DFT results

cubic perovskite TaAgO3, -2% (001) biaxial strain by DFT (PBEsol) -> volume 12.0 Å³/atom; vs observed: unstrained TaAgO3 (R3c): volume = 12.10 Å³/atom (diffraction)
NaCl-type SnSb, -0.5% axial strain in the [001] direction by DFT-LDA -> volume 27.4 Å³/atom; vs observed: unstrained SnSb (Fm-3m): volume = 28.79 Å³/atom (diffraction)